Crystal & Symmetry & System & Method & Remark & Result & observed \\
\hline
CSe₂ (carbon diselenide) & P4₂/mnm & started as P41212 & DFT-HSE06 & doubtful: it includes the strain energy of another functional's geometry & heat of formation 0.72 eV atom⁻¹ & - \\
ZrHfSi & I4/mmm & - & N12-SX & - & theoretical energy gap 0.00 eV & - \\
TiCo₄Al₃ & P4/mmm & -1.2% biaxial strain in the (110) plane & DFT-r2SCAN & - & atomic volume 11.5 Å^3/atom & - \\
TiNb₂Ru₄Al & R3m & R3m order with 25% unlike pairs & SevenNet-l3i5 (machine-learned potential) & - & shear modulus (VRH average) 46.23 GPa; VRH Young's modulus 130.3 GPa; ω_max(Γ) of the simulation cell 281.2 cm-1; configurational energy relative to the ordered R-3m structure containing 100% unlike pairs 27.56 meV atom⁻¹; ν_H 0.409; polycrystalline P-wave velocity 5.751 km/s & - \\
TlSrF3 & Pm-3m & on the lattice of TlYbF3 & DFT-r2SCAN & - & median photon energy of the optical transitions 8.668 eV & - \\
Zr₄FeGa & P4/mcc & - & PET-OMat-S (machine-learned potential) & - & shear modulus (VRH average) 39.46 GPa; VRH Young's modulus 104.2 GPa; C11 151.6 GPa; C12 85.84 GPa; C13 52.31 GPa; C33 186.1 GPa & - \\
BaIrGe & P4/nmm & - & DFT-r2SCAN & - & atomic volume 29.5 Å^3/atom & - \\
K2SrPbSi2O7 & P3 & - & DFT-r2SCAN & doubtful & hole effective mass (harmonic mean over directions) 6.390 m₀ & - \\
Ag₂HgSiS₃Te & Cm & -2% biaxial strain in the (010) plane & DFT-r2SCAN & - & E(ε) − E(0) 5.174 meV atom⁻¹; average of the two in-plane principal stresses (tension taken as positive) -1.655 GPa & - \\
Hf₄Ir₂Co & R-3m & - & DFT-PBEsol & - & atomic volume 18.2 Å^3/atom & - \\
YSi₂ (yttrium disilicide) & C2/m & - & DFT (LDA) & - & atomic volume 18.7 Å^3/atom & YSi2 (P6/mmm): volume = 17.71 Å³/atom (diffraction) \\
Hf₂ZrSnS₈ & P1 & - & rev-vdW-DF2 & - & atomic volume 22.5 Å^3/atom & - \\